DFT results

We ran PBE+U on K4CuFeF8 (space group P4/mmm) and found that its energy of formation is -2.7 eV/atom.
We ran HSEsol on a sheet of HfO2 (+1.2% biaxial strain in its plane) and found that its electron affinity is 2.5 eV.
When strontium cerate (SrCeO3) (space group P3m1, No. 156) ((0001) in-plane biaxial strain of -1%) is calculated with r2SCAN meta-GGA, the volume is 15 Å³/atom.
When KO6Sn2Y (space group P4/mmm, No. 123) is calculated with r2SCAN meta-GGA, the mean electron mass is 0.25 m_e.
When rock-salt scandium arsenide (space group Fm-3m, No. 225) is calculated with DFT (PBEsol), the Poisson's ratio (Hill average) is 0.241, the longitudinal speed of sound in a polycrystal is 5.830 km/s, the transverse speed of sound in a polycrystal is 3.407 km/s and the elastic Debye temperature is 415.8 K.
We ran DFT (PBE) on AgPb3 (space group P6_3/mmc, No. 194) and found that its density of states within about 0.2 eV of the Fermi level is 0.440 states/eV per atom.
When matlockite (ClFPb) (space group P4/nmm, No. 129) ((001) in-plane biaxial strain of +3%) is calculated with DFT (PBE), the lowest optical phonon at the zone centre (negative if imaginary) is 16.81 cm⁻¹, the mean electronic relative permittivity is 4.495, the long-wavelength refractive index (mean over directions) is 2.120 and the birefringence (extraordinary less ordinary index) is -0.069. Experiment gives unstrained ClFPb (P4/nmm) a refractive index of 2.15 (single crystal, at 420 nm).
When L21 Cu2InLa (-1.5% uniaxial strain parallel to [111]) is calculated with WC, the volume is 19 Å³/atom. Experiment gives unstrained Cu2InLa (Fm-3m) a volume of 20.04 Å³/atom (diffraction).
We ran DFT (PBE) on ordered GaP0.375As0.25Sb0.375 (space group Pm, No. 6) (+2.4% biaxial strain parallel to (100), zero out-of-plane strain) and found that its mean distance to the nearest neighbour is 2.508 Å, its shortest distance from Sb to its first shell of neighbours is 2.625 Å and its longest distance from Sb to its first shell of neighbours is 2.727 Å.
When γ-copper iodide (space group F-43m, No. 216) is calculated with DFT-LDA, the energy relative to the R3m structure is -0.42 meV/atom.
When CdCrSe2 (space group R3m, No. 160) is calculated with revPBE, the net moment is 1.0 μB/atom.
When TaNbV2O10 (space group Pm) is calculated with r2SCAN meta-GGA, the volume is 13 Å³/atom.
When Hf3NbO8 (space group I-42m, No. 121) is calculated with r2SCAN meta-GGA (remark: doubtful), the density of states within about 0.4 eV of the Fermi level is 0.333 states/eV per atom.
When ordered Mg0.5Zn0.5O (space group P3m1, No. 156) ((0001) in-plane biaxial strain of -1%) is calculated with DFT (PBE), the strain normal to the (0001) plane is 1.004 %.
We ran DFT (PBEsol) on InGaNSb (space group Pmm2) and found that its energy of formation is 0.1 eV/atom.
We ran LDA (VWN) on BaCdCuPd (space group F-43m, No. 216) and found that its density of states within about 0.2 eV of the Fermi level is 0.419 states/eV per atom and its mean Fermi velocity is 6.277 10⁵ m/s.
We ran DFT (PBEsol) on ordered Sn0.25Ge0.25Si0.5O2 (space group P321, No. 150) (P321 ordering, 100% unlike pairs) and found that its energy of formation is -2.2 eV/atom.
We ran r²SCAN+D3(BJ) on CHf2S2 (space group I4/mmm, No. 139) and found that its energy of formation is -1.1 eV/atom.
When a sheet of InGaSSe is calculated with DFT-LDA, the lattice constant a is 3.732 Å, the mean distance to the nearest neighbour is 2.473 Å and the height between the outermost atoms is 4.972 Å.
When CdS4Sc2 (space group I-4, No. 82) (fixed CdAl2S4 cell) is calculated with DFT (PBE), the hole mass (harmonic mean over directions) is 2.044 m_e.
When AlCu (space group Pm-3m, No. 221) is calculated with EAM (force field) (remark: without LO-TO splitting), the top optical phonon is 240 cm-1.
When Si5GeP8 (space group Pm) is calculated with PET-OMAD-S (machine-learned potential), the lowest optical phonon at the zone centre (negative if imaginary) is -160.7 cm⁻¹.
When B3Ir2 (space group C2/m, No. 12) is calculated with DFT-LDA, the density of states within about 0.2 eV of the Fermi level is 0.309 states/eV per atom.
When AlInMgO4 (space group Imma, No. 74) (+1% uniaxial strain parallel to [001]) is calculated with BLYP, the volume is 12 Å³/atom.
We ran MACE-MPA-0 (machine-learned potential) on BaNa2O4Sn (space group P-6m2, No. 187) and found that its volume is 18 Å³/atom.
We ran DFT (PBE) on potassium aurate (KAuO2) (space group Cmcm, No. 63) (+1% uniaxial strain parallel to [001]) and found that its energy relative to the unstrained cell is 0.943 meV/atom and its uniaxial stress, positive in tension is 1.576 GPa.
We ran optB86b-vdW on S2Te2VW (space group P-6m2, No. 187) and found that its calculated band gap is 0.0 eV.
We ran DFT (PBE) on δ-molybdenum mononitride (space group P6_3mc, No. 186) ((0001) in-plane biaxial strain of +1%) and found that its strain normal to the (0001) plane is -0.588 %.
We ran PET-OMat-S+D3(BJ) (machine-learned potential) on Ga5InP6 (space group Cm, No. 8) ((001) in-plane biaxial strain of +3%) and found that its volume is 22 Å³/atom.
When Hf2S6Zr (space group P-3m1, No. 164) (-2.25% biaxial strain parallel to (0001), zero out-of-plane strain) is calculated with PBE+D3(BJ), the energy relative to the unstrained cell is 12.64 meV/atom and the mean in-plane stress, positive in tension is -4.224 GPa.
When O4TiW (space group Cmmm, No. 65) is calculated with SCAN, the density of states within about 0.2 eV of the Fermi level is 0.611 states/eV per atom.
When ordered Sc0.5Al0.5N (space group R-3m, No. 166) is calculated with AM05 (remark: doubtful: it includes the strain energy of another functional's geometry), the energy of formation is -1.5 eV/atom.